When Rh(Ag) in L12 Pt3Ag (1 out of 8) is calculated with rMS-RPBEl, the electronic density of states near the Fermi level (within about 0.4 eV) is 0.992 states/eV per atom.

When Ga substituting for In in In [I4/mmm] (1 in 32) is calculated with optPBE-vdW, the electronic density of states near the Fermi level (within about 0.4 eV) is 0.464 states/eV per atom.

We ran r2SCAN on Se(S) (next to 1 Cd and 3 Hg) in tetragonal Cd1 Hg6 Mg1 S8 [P-42m] (1 out of 16) and found that its a-axis length is 5.906 angstrom, its unit-cell parameter c is 11.79 angstrom, its average bond length at the dopant site (4 nearest neighbors) is 2.651 angstrom and its relative change in volume per atom is 0.802 %.

When the (11-20) surface of SrLaCu2Sb2 [P-3m1] (8.8 Å film) is calculated with N12-SX, the electronic density of states near the Fermi level (within about 0.2 eV) is 0.231 states/eV per atom.

We ran MS2 on tetragonal Ag2 Ge1 Mg1 Te4 [I-42m] and found that its calculated widest DOS gap near the Fermi level EF is 0.435 eV and its calculated energy separation between the highest filled and lowest empty states is 0.244 eV.

We ran PBEsol on the rhombohedral Ga4 N3 P1 (11-20) surface [R3m] (film thickness 8.3 Å) and found that its E_vac − E_VBM is 4.9 eV.

When Re(Zn) in zinc-blende ZnS (1 out of 16) is calculated with vdW-DF2 (remark: doubtful), the total spin magnetic moment of the cell is 0.001 μ_B and the maximum spin magnetic moment on a single atom is 0.002 μ_B.

When neutral V(Cu) in rhombohedral Cr3 Cu2 Sb1 Se8 [R-3m] (supercell of 28 atoms) is calculated with HSEsol, the total spin magnetic moment of the cell is 17.05 μ_B and the maximum spin magnetic moment on a single atom is 3.127 μ_B.

When Au substituting for Mg in SrMg2H6 [P4/mmm] (1 in 8) is calculated with SCAN, the calculated widest DOS gap near the Fermi level EF is 0.484 eV and the calculated energy separation between the highest filled and lowest empty states is 0.083 eV.

When the hexagonal Mn3 Sn1 (0001) surface [P6_3/mmc] (film thickness 8.5 Å) is calculated with PBEsol, the electronic density of states near the Fermi level (within about 0.2 eV) is 1.149 states/eV per atom, the degree of spin polarisation around EF is -2.56 % and the maximum spin magnetic moment on a single atom is 2.599 μ_B.

We ran PBEsol on neutral V(Mg) (next to 7 Mg and 3 Pd) in triclinic Mg9 Pd3 Sr1 [P-1] (supercell of 26 atoms) and found that its average outward movement of the atoms coordinating the defect site is -0.081 angstrom and its greatest distance moved by any host atom is 0.461 angstrom.

We ran PBEsol+U on melilite-type Be2Nd2SiO7 and found that its net magnetization is 0.5 Bohr magnetons per atom. As measured, Be2Nd2SiO7 (P-421m) has a saturation moment per atom of 0.2033 μB (2 K, field-saturated magnetisation at 12 T).